Computed values

When ordered Ba₀.₅Ca₀.₅ZrO₃ in Fm3̄m is calculated with SevenNet-0 (machine-learned potential), the volume is 14.9 A^3/atom.
When InGaO₃ in R3̄ is calculated with r2SCAN, the volume is 11.1 A^3/atom. Experiment gives InGaO3 (P63/mmc) a volume of 11.42 Å³/atom (diffraction).
We ran PBE on wurtzite GaP (+1% biaxial strain in the (0001) plane) and found that its volume is 21.2 A^3/atom. Experimentally, unstrained GaP (F-43m) has a volume of 20.24 Å³/atom (diffraction).
When InBNP in P-6m2 is calculated with rev-vdW-DF2, the volume is 17.3 A^3/atom.